Calculated properties

derived from r2SCAN and from the RPA on formation and cohesion (on r2SCAN's orbitals) run on antiperovskite La3AlN (space group Pm-3m) finished: disagreement between the RPA's formation energy and the functional's = 0.11 eV per atom
r2SCAN run on L12 MnNi3 finished: density = 8.59 g/cm³, energy above competing phases = -33 meV/atom, cohesive energy = 4.48 eV/atom, states at Fermi level = 0.44 per eV per atom
r2SCAN+rVV10 run on BiSnCl5 (space group P-1) finished: volume = 25.7 Å³/atom
r2SCAN run on HfNi3 (space group Pm-3m) finished: energy of formation = -0.47 eV/atom; vs experiment: HfNi3 (P63/mmc): formation enthalpy = -200 kJ/mol
r2SCAN+rVV10 run on Hf3Te5 (space group P-1) finished: density = 8.51 g/cm³, energy above competing phases = -3 meV/atom, cohesive energy = 5.02 eV/atom, states at Fermi level = 0.37 per eV per atom
r2SCAN run on ScZn2Ge3 (space group Pmm2) finished: volume = 17.8 Å³/atom
r2SCAN+rVV10 run on Sr3As4O12I2 (space group P-3) finished: net moment = 0.00 μB/atom
PBEsol run on CoNi2B (space group Pnma) finished: net moment = 0.35 μB/atom
r2SCAN run on Y2RuO6 (space group C2/c) finished: density = 5.45 g/cm³, energy above competing phases = 132 meV/atom, cohesive energy = 6.01 eV/atom
r2SCAN run on Y2Mn3Ni(11-23) surface (space group R-3m) finished: surface energy = 1.33 J/m2
r2SCAN run on ScTi3Fe4Sn4 (space group Pm) finished: volume = 17.3 Å³/atom
r2SCAN run on CdGa2O2 (space group P21/c) finished: volume = 16.0 Å³/atom
r2SCAN run on CsAs2Cl7 (space group Pnma) finished: volume = 32.5 Å³/atom
r2SCAN+U run on Na2GaMoO4 (space group R-3m) finished: largest atomic moment = 1.67 μB, magnetisation = 0.00 T, lead of parallel spins over the best other order = -305 meV per magnetic atom
r2SCAN+rVV10 run on Mg3SbN (space group Pm-3m) finished: shear modulus = 70 GPa, Young's modulus = 166 GPa
HSE06 run on Cs12C2Te5 (space group P-62m) finished: calculated least direct gap = 2.45 eV
r2SCAN run on Y2Zr2O7 (space group P-1) finished: energy of formation = -3.79 eV/atom; vs experiment: Y2Zr2O7 (Fm-3m): formation enthalpy = -985.18 kcal/mol, or -3.8838 eV/atom (298 K)
PBEsol run on MgV2Pd2 (space group I4/mmm), (103) surface finished: work function = 4.06 eV
r2SCAN run on Mn4Ir3Ga (space group I-4m2) finished: volume = 13.9 Å³/atom
r2SCAN+rVV10 run on MoAu5P4 (space group P-1) finished: volume = 17.0 Å³/atom
r2SCAN run on Ga2SiN3 (space group P21/c) finished: calculated least direct gap = 2.73 eV
r2SCAN run on Y2Cr3Sn5 (space group Imma) finished: density = 6.82 g/cm³, energy above competing phases = 37 meV/atom, cohesive energy = 3.85 eV/atom, states at Fermi level = 0.28 per eV per atom
r2SCAN run on CaY3H6 (space group R-3m) finished: calculated band gap = 0.00 eV
r2SCAN run on Mn22IrB6 (space group Fm-3m) finished: shear modulus = 101 GPa, Young's modulus = 239 GPa